DFT results

According to PBEsol, WC-type MoP (uniaxial [11-20] strain of -1.5%, laterally clamped) (remark: without LO-TO splitting) has a highest zone-center phonon frequency of 423 cm-1. As measured, unstrained MoP (P-6m2) has a highest zone-centre phonon of 409 cm⁻¹ (single crystal, Raman at room temperature).
At the PET-OMAD-S (machine-learned potential) level, BaH2 in Fm-3m, No. 225 (remark: without LO-TO splitting) shows a highest zone-center phonon frequency of 766 cm-1.
At the PET-MAD-S 1.6 (machine-learned potential) level, YGaN2 in P-4m2, No. 115 (remark: without LO-TO splitting) shows a highest zone-center phonon frequency of 615 cm-1.
According to PBEsol, alpha-Zr (at 6 GPa) (remark: without LO-TO splitting) has a highest zone-center phonon frequency of 188 cm-1.
At the PBEsol level, MgZnTe2 in P6_3mc, No. 186 (remark: without LO-TO splitting) shows a highest zone-center phonon frequency of 288 cm-1.
According to PBEsol, InAlSb2 in P3m1 (remark: without LO-TO splitting) has a highest zone-center phonon frequency of 305 cm-1.
According to PET-OMAD-S (machine-learned potential), GeSiO4 in I-4, No. 82 (remark: without LO-TO splitting) has a highest zone-center phonon frequency of 990 cm-1.
At the PBEsol level, La3YN in Pm-3m, No. 221 (remark: without LO-TO splitting) shows a highest zone-center phonon frequency of 232 cm-1.
According to PBEsol, KCuTe in P4/nmm, No. 129 (remark: without LO-TO splitting) has a highest zone-center phonon frequency of 150 cm-1.
At the PBEsol level, fcc NbH2 (uniaxial strain ∥ [001]: -1.2%) (remark: without LO-TO splitting) shows a highest zone-center phonon frequency of 1306 cm-1.
At the PBEsol level, L12 ScAl3 in Pm-3m (at 2.5 GPa) (remark: without LO-TO splitting) shows a highest zone-center phonon frequency of 352 cm-1.
According to PET-OMAD-S (machine-learned potential), L10 PtZn in P4/mmm (at 5 GPa) (remark: without LO-TO splitting) has a highest zone-center phonon frequency of 216 cm-1.
At the PBEsol level, BAlP2 in R3m, No. 160 (remark: without LO-TO splitting) shows a highest zone-center phonon frequency of 706 cm-1.
According to PBEsol, LiBC in P6_3/mmc, No. 194 (at 6 GPa) (remark: without LO-TO splitting) has a highest zone-center phonon frequency of 1214 cm-1. In experiments on LiBC (hexagonal layered, P63/mmc) at ambient pressure, the highest zone-centre phonon is 1174 cm⁻¹ (powder, 300 K, infrared reflectivity with oscillator fit).
According to PET-OMAD-S (machine-learned potential), RuCoGa2 in P4/mmm, No. 123 (remark: without LO-TO splitting) has a highest zone-center phonon frequency of 237 cm-1.
According to GFN1-xTB (tight binding), B1 TiC (sheared by +3.38% between the [110] and [001] axes) (remark: without LO-TO splitting) has a highest zone-center phonon frequency of 383 cm-1.